DFT results

Within r²SCAN0, m-lithium metazirconate is found to have an E_f of -3.01 eV atom⁻¹. When it is measured, the formation enthalpy is -1760.2 kJ/mol (298.15 K).
Within rev-vdW-DF2, CsCl-type cesium bromide in Pm-3m is found to have a longitudinal elastic wave velocity of 2.58 km s⁻¹, a transverse sound speed cT of 1.50 km s⁻¹ and a ΘD of 146 K. Measurements on CsBr (Pm-3m) find a longitudinal speed of sound of 2.464 km/s (CsCl structure, polycrystal, derived from elastic constants and density, VRH average), a transverse speed of sound of 1.393 km/s (CsCl structure, polycrystal, derived from elastic constants and density, VRH average) and a Debye temperature of 118 K (CsCl type, 298 K, diffraction, X-ray Debye-Waller factors).
Ag8GeS6 in Pna2_1 was studied in MS2 (remark: it relaxed far from the starting structure), where its lattice parameter a equals 15.016 Å, its unit-cell edge length b equals 7.485 Å and its lattice constant c equals 10.497 Å. In the lab, it shows a = 15.149, b = 7.476, c = 10.589 Å (diffraction, on the paper's own axes).
Within r²SCAN+rVV10, B20 rhenium monosilicide is found to have an atomic volume of 13.5 Å³ per atom. As measured, it has a volume of 13.61 Å³/atom (diffraction).
NdAlO3 (neodymium aluminate) in R-3c was studied in DFT (r2SCAN), where its E_f equals -3.58 eV atom⁻¹. In experiments on NdAlO3 (R-3c), the formation enthalpy is -1794.1 kJ/mol, or -3.7189 eV/atom (perovskite, 298 K).
Within SCAN, rutile-type manganese difluoride is found to have a spin magnetic moment of Mn of 4.21 μB. Measurements on MnF2 (P42/mnm) find an ordered moment of 5 μB (rutile, for Mn).
Tl3AsSe3 in R3m was studied in DFT-LDA, where its lattice parameter a equals 9.562 Å and its lattice constant c equals 7.008 Å. When it is measured, a = 9.87, c = 7.094 Å (diffraction).
Ga3Nb5 in I4/mcm was studied in vdW-DF2, where its lattice parameter a equals 10.546 Å and its lattice constant c equals 5.208 Å. As measured, Ga3Nb5 (I4/mcm) has a = 10.32, c = 5.06 Å (W5Si3 type).
Within BEEF-vdW, cubic BaTiO3 in Pm-3m is found to have a second-order elastic constant C33 of 273 GPa, a second-order elastic constant C44 of 121 GPa and a second-order elastic constant C66 of 121 GPa. Experiment gives it a C44 of 119 GPa (cubic).
Heusler AlHfPd2 in Fm-3m was studied in HSE06+D3, where its lattice parameter a equals 6.300 Å. As measured, AlHfPd2 (Fm-3m) has a = 6.373 Å (polycrystal, powder X-ray diffraction).
Within PBE+D3, nickel orthoborate kotoite (remark: D3 may have made this false) is found to have a spin magnetic moment of Ni of 1.54 μB.
Within hybrid DFT (HSE06), h-terbium indate is found to have a lattice parameter a of 6.310 Å and a lattice constant c of 12.259 Å. Experiment gives it a = 6.309, c = 12.307 Å (273 K, diffraction).